crystal	space group	system	observed	functional	remark	result
C₅H₈NO₃PS	P2₁/c, No. 14	-	volume = 10.40 Å³/atom (200 K, diffraction)	HSE06+D3(BJ)	-	V/N 10.1 Å^3/atom
ordered MgSb₀.₅As₁.₅	Cmc2₁, No. 36	at 0.5 gigapascals	-	HSE	-	average electron effective mass 0.37 m₀
Sr₃Ga₃Ge₂TaO₁₄	P321, No. 150	+1% biaxial strain parallel to (0001)	-	MACE-MPA-0 (machine-learned potential)	-	V/N 14.3 Å^3/atom
PtPdAgGa	P4mm, No. 99	-	-	r²SCAN	-	electronic DOS in a window of about ±0.2 eV centered on the Fermi energy 0.251 states/eV per atom; average electron speed at the Fermi level 9.437 10⁵ m/s; arithmetic mean of the Voigt and Reuss shear moduli 51.08 GPa; polycrystalline Young's modulus (Hill) 138.4 GPa; elastic tensor component C11 237.2 GPa; elastic tensor component C12 110.9 GPa
La₃LuPt₄Sn₂	Amm2, No. 38	-	-	PET-OMat-S (machine-learned potential)	-	lowest optical-branch frequency at the BZ center (negative for an imaginary mode) 39.89 1/cm
Hf₃Zr₂N₄	C2/m, No. 12	at 2.5 gigapascals	-	GGA-PBEsol	-	V/N 12.7 Å^3/atom
HfZrW₄Mo₂C₆	Pm, No. 6	-	-	r²SCAN	-	V/N 11.8 Å^3/atom
Pd6NiGa	P4/mmm	-	-	GGA-PBEsol	-	ΔEf -0.22 eV/atom
Zr₃TiHf₂Ge₄	Amm2, No. 38	-	-	HSE	-	ΔEf -0.83 eV/atom
LaPd₄Si	Cmmm, No. 65	-	-	GGA-PBEsol	-	density 9.456 g/cc; ⟨dNN⟩ 2.620 Å; cell parameter a 5.590 Å; unit-cell parameter b 8.565 Å; cell length c 4.348 Å; average distance from the Pd site to its first coordination shell 2.786 Å
LuRuZn₄	F-43m, No. 216	-	-	PET-OMat-S (machine-learned potential)	-	ΔEf -0.30 eV/atom
C14H8S6	P21/c	at 2 GPa	-	r2SCAN+D3(BJ)	-	maximum first-shell C–neighbour separation r_max 1.433 Å; ΔV/V0 -10.30 %
Pb5ZnS3Te3	P3m1	-	-	evGW0@r2SCAN	-	calculated smallest valence-to-conduction band gap at the same k-point 1.259 eV; median optical excitation energy 3.002 eV
Ba2LuBiO6	R-3	-	-	LDA	doubtful: it includes the strain energy of another functional's geometry	ΔEf -2.77 eV/atom
CaPdO₃	P6₃/mmc, No. 194	at 4 gigapascals	-	HSE	-	calculated energy gap 3.04 eV
W2CoNi4Cu	P4/mmm	-	-	GGA-PBEsol	-	V/N 11.7 Å^3/atom
CoNiSi	Pnma, No. 62	-	-	MACE-MPA-0 (machine-learned potential)	-	V/N 10.7 Å^3/atom
Mo₃Co₂NiSi₃	P3m1, No. 156	uniaxial strain ε = -2% along [1-100]	-	r²SCAN	-	V/N 14.1 Å^3/atom
RbVOI₄	C2/m, No. 12	-	-	rev-vdW-DF2	-	electronic DOS in a window of about ±0.2 eV centered on the Fermi energy 0.562 states/eV per atom; spin polarization near EF 56.98 %; largest atomic spin magnetic moment 0.719 μB
HfZrPdS₆	P1, No. 1	-	-	r²SCAN	-	calculated smallest valence-to-conduction band gap at the same k-point 1.041 eV
RuPt₃	Pm-3m, No. 221	-	-	r²SCAN	-	ΔEf 0.07 eV/atom
MgZn3S2Se2	Pmm2	on the lattice of CdZn3S2Se2	-	PET-MAD-S 1.6 (machine-learned potential)	-	arithmetic mean of the Voigt and Reuss shear moduli 28.29 GPa; polycrystalline Young's modulus (Hill) 72.80 GPa; isotropic Poisson ratio (VRH) 0.287; longitudinal sound speed in the polycrystalline material 4.812 km/s; polycrystalline shear wave velocity 2.631 km/s; ΘD (elastic) 309.5 K
Pd₂₀AgAu₃	I4/mmm, No. 139	-	-	HSE	doubtful: the differences between the cells may be largely numerical noise or rounding	electronic DOS in a window of about ±0.4 eV centered on the Fermi energy 0.966 states/eV per atom
HfTaSnTe6	P3m1	-1.5% uniaxial strain along [1-100]	-	r2SCAN+D3(BJ)	-	cell parameter a 3.891 Å; cell length c 20.39 Å; density 7.652 g/cc; ⟨dNN⟩ 2.860 Å; minimum first-shell distance around Te 2.823 Å; maximum first-shell Te–neighbour separation r_max 2.905 Å
H₈N₂ClF	F-43m, No. 216	at 2.5 gigapascals	-	WC	-	harmonic mean of the directional hole effective masses 1.519 m₀
C₂H₃As	Cmc2₁, No. 36	-	-	r2SCAN+rVV10	-	harmonic mean of the directional hole effective masses 1.601 m₀
CaCrCoC₂	I-4m2, No. 119	spin-parallel state	-	rVV10	-	V/N 12.5 Å^3/atom
Ta₆MoCo₅	Immm, No. 71	-	-	r²SCAN	not the ground state	magnetic moment per atom 0.71 μB/atom
Pt4AsN7	R3	-	-	vdW-DF3-opt2	doubtful: it includes the strain energy of another functional's geometry	ΔEf 0.41 eV/atom
CrVNbN3	I4mm	on the lattice of CrTiNbN3	-	r²SCAN	-	electronic DOS in a window of about ±0.2 eV centered on the Fermi energy 0.285 states/eV per atom; spin polarization near EF -3.06 %; largest atomic spin magnetic moment 2.542 μB
NaCdF₃	R3c, No. 161	keeping the NaHgF₃ lattice	-	B3PW91	-	calculated energy gap 5.65 eV
C4H3N3	Pc	at 3 GPa	-	r2SCAN+D3(BJ)	-	maximum first-shell C–neighbour separation r_max 1.400 Å; ΔV/V0 -13.78 %